First-principles data

| crystal | symmetry | system | lab value | method | result |
|---|---|---|---|---|---|
| CuScO2 | P2/c | - | CuScO2 (P63/mmc): volume = 12.79 Å³/atom (300 K, diffraction) | DFT (r2SCAN) | atomic volume 12.2 Å^3/atom |
| Zn4N2BrCl | P21 | - | - | DFT (r2SCAN) | total magnetic moment per atom 0.00 Bohr magnetons per atom |
| CuInP₄Sn₂ | #82 | temperature: 300 | - | Boltzmann equation in PET-MAD, on a structure that the potential relaxed and DFT didn't | wave-like tunneling fraction of κL at room temperature from the Boltzmann transport equation with a machine learning potential 0.0 %; Γ_4ph/Γ_total of heat-carrying modes (300 K, BTE, ML potential) 17 %; phonon MFP at 50% of cumulative κL at room temperature from the Boltzmann transport equation with an MLIP 333.7 nm |
| Cl₆Cs₂CuMo | #225 | - | - | hybrid DFT (HSE06) | formation energy -1.44 eV atom⁻¹ |
| B₂CCo₂Gd | #139 | - | - | DFT (r2SCAN) | formation energy -0.38 eV atom⁻¹ |
| H₂Li₃P | #161 | - | - | DFT (r2SCAN) | pressure derivative of the average refractive index (dn/dP) 26.05 10⁻³ per GPa; max. stress optical coefficient (SOC) 30.96 per TPa; maximum M2 (longitudinal acoustic mode) 19.76 10⁻¹⁵ s³/kg; max. Brillouin FOM (n⁷p²/ρv) 1407.5 10⁻⁹ m² s/kg |
| AlCa₃N₃ | #14 | - | - | DFT (r2SCAN) | high-frequency dielectric constant ε∞ (r2SCAN) 5.28 |
| Cu₆KS₂ | #139 | - | - | r2SCAN+rVV10 | total magnetic moment per atom 0.00 Bohr magnetons per atom |
| O₈P₂PbZr | #119 | - | - | DFT (r2SCAN) | bulk modulus B 143 GPa |
| BiHNa₄ | #36 | - | - | r2SCAN with independent particles and r2SCAN's gap, at long wavelengths | zero-frequency birefringence at the independent-particle level 0.045; index of refraction n(λ → ∞) at the independent-particle level 2.81 |
| NaO₃Re | #221 | - | - | DFT-PBEsol | lowest intraband plasma frequency over all polarization directions 6.15 eV; largest principal value of the plasma frequency tensor 6.15 eV; RMS Fermi velocity vF,rms 7.41 10⁵ m/s; ρλ figure of merit 9.6 10⁻¹⁶ Ω m²; minimum ρλ over the transport axes 9.6 10⁻¹⁶ Ω m²; worst-axis ρλ product 9.6 10⁻¹⁶ Ω m² |
| Rh₃SiY₂ | #166 | - | - | DFT (r2SCAN) | formation energy -1.00 eV atom⁻¹ |